Calculated properties

## AuCu3-type Al3U
rev-vdW-DF2 results
lattice constant a: 4.262 Å
expt.: a = 4.28 Å (L1_2 (AuCu3 type))

## BeTe [F-43m]
B3LYP results
calculated least direct gap: 4.95 eV
expt.: smallest direct gap = 4.2 eV

## Br2Co [P-3m1]
MS2 results
spin moment of Co: 2.58 μB
expt.: ordered moment = 2.8 μB (hexagonal, for Co, neutron diffraction)

## L21 MnNi2Sn
r²SCAN results
spin moment of Ni: 0.29 μB
spin moment of Mn: 3.84 μB

## Au2Hf [I4/mmm]
optB86b-vdW results
lattice constant a: 3.544 Å
lattice constant c: 8.720 Å
expt.: a = 3.527, c = 8.663 Å (MoSi2 type)

## rock-salt ZrN [Fm-3m]
B3LYP results
bulk modulus: 256 GPa
expt.: bulk modulus = 216 GPa (single crystal, from measured single-crystal elastic constants)

## CaO11Ta4 [P6322]
r2SCAN+D3 results
remark: of the electrons alone, at long wavelengths
refractive index: 2.18
birefringence: 0.0586

## EuGeLi2S4 [I-42m], structure from r2SCAN relaxation
r2SCANh results
calculated band gap: 1.37 eV
expt.: band gap = 2.54 eV

## X2 phase O5SiY2
PBE results
remark: of the electrons alone, at long wavelengths
refractive index: 1.87
birefringence: 0.0269
expt.: refractive index = 1.8 (monoclinic C, single crystal)

## Lu5Si3 [P63/mcm]
rev-vdW-DF2 results
formation energy: -0.70 eV/atom

## InNaTe2 [I4/mcm]
r2SCAN0 results
lattice constant a: 8.351 Å
lattice constant c: 7.229 Å
expt.: a = 8.33, c = 7.27 Å

## KB6 [Pm-3m]
PBE0 results
calculated band gap: 0.00 eV

## K2Au2SnS4 [P-1]
rVV10 results
lattice constant a: 7.258 Å
lattice constant b: 8.188 Å
lattice constant c: 9.230 Å
cell angle α: 72.08 degrees
cell angle β: 82.87 degrees
cell angle γ: 69.40 degrees

## MoO7TeZn2 [P21]
rVV10 results
lattice constant a: 5.223 Å
lattice constant b: 8.518 Å
lattice constant c: 7.319 Å
cell angle β: 99.51 degrees

## spinel Ga2O4Zn
PBEsol results
remark: the highest polar mode's
TO phonon at Γ: 542 cm⁻¹

## chalcopyrite CuGaTe2
r²SCAN results
isotropic shear modulus: 28.2 GPa
isotropic Young's modulus: 72.1 GPa
isotropic Poisson's ratio: 0.280
elastic constant C11: 79.0 GPa
elastic constant C12: 42.4 GPa
elastic constant C13: 42.5 GPa
expt.: Young's modulus = 60.4 GPa (chalcopyrite, ultrasound)